Calculated properties

According to r2SCAN, Ta3Ge in No. 221 has a computed band gap of 0.00 eV. In experiments on Ta3Ge (A15 (Cr3Si type), Pm-3n), the band gap is 0 eV (a metal, no gap).

At the r2SCAN0 level, GeSi5N8 in Pm shows a computed band gap of 6.74 eV.

According to PBEsol, AlAs in F-43m (on the lattice of AlP) has a computed band gap of 1.12 eV. Experimentally, unstrained AlAs (cubic, F-43m) has a band gap of 2.16 eV (indirect).

According to PBE, PbCdSSe in No. 160 (-2% axial strain in the [0001] direction) has a computed band gap of 0.64 eV.

According to PBE, ordered Sn0.1Si0.4Ge0.5 in No. 160 ((0001) biaxial strain, ε = -1.5%) has a computed band gap of 0.00 eV.

According to HSE06@PBE, cubic K2ReBr6 ((111) biaxial strain, ε = -1%) (remark: not the ground state) has a computed band gap of 2.53 eV.

At the GW (G0W0@PBE) level, ordered GeS0.25Te0.75 in No. 6 shows a computed band gap of 0.38 eV.

According to HSE03, GaAl2Sb3 in No. 156 ((10-10) biaxial strain, ε = +0.8%) has a computed band gap of 1.03 eV.

According to LDA, ordered W0.5Mo0.5Se2 in No. 187 (under biaxial strain of +2.4% in the (0001) plane, other dimensions fixed) has a computed band gap of 0.73 eV. Measurements on W0.5Mo0.5Se2 (monolayer, P63/mmc) find an optical gap of 1.57 eV (monolayer, 300 K, photoluminescence).

According to HSE06, Ba2TiO4 in No. 139 (in the unit cell of Ba2HfO4) has a computed band gap of 3.14 eV.

At the LDA level, ilmenite-type LiNbO3 ((0001) biaxial strain, ε = -0.75%) shows a computed band gap of 3.86 eV. As measured, unstrained LiNbO3 (R3c) has an optical gap of 3.79 eV.

According to r2SCAN, BaCaZr2O6 in No. 123 (at p = 10 GPa) has a computed band gap of 3.87 eV.

At the PBE0 level, BaLiTeF in No. 129 shows a computed band gap of 4.11 eV.

At the r2SCAN level, BaSb2 in No. 11 (+3% axial strain in the [010] direction) shows a computed band gap of 0.00 eV.

At the LDA level, NaBaSnBiO6 in No. 216 shows a computed band gap of 0.00 eV.

According to HSEsol, ordered Ta0.5Nb0.5P in No. 44 ((010) biaxial strain, ε = -2%) has a computed band gap of 0.00 eV.

At the HSE06@PBE level, CaSn2CdO4 in No. 6 (at p = 3 GPa) shows a computed band gap of 1.31 eV.

According to r2SCAN, TiRu3Al6 in No. 38 ((010) biaxial strain, ε = -1%) has a computed band gap of 0.00 eV.

At the PBEsol level, HfZr2TiN4 in No. 25 ((001) biaxial strain, ε = -3%) shows a computed band gap of 0.00 eV.

According to PBEsol, CsKPtF6 in F-43m (+1% uniaxial strain along [111]) has a computed band gap of 2.67 eV.

According to PBEsol, CdSnSiGeO7 in P1 (-2% biaxial strain in the (001) plane) has a computed band gap of 2.06 eV.

At the HSE06@PBE level, NaAuC2N2 in No. 148 shows a computed band gap of 2.10 eV.

At the WC level, ordered IrSi0.25Ge0.75 in No. 6 (in the unit cell of Ni4SiGe3) shows a computed band gap of 0.00 eV.

According to revTPSS, Mg2TiGeO6 in No. 146 has a computed band gap of 3.32 eV.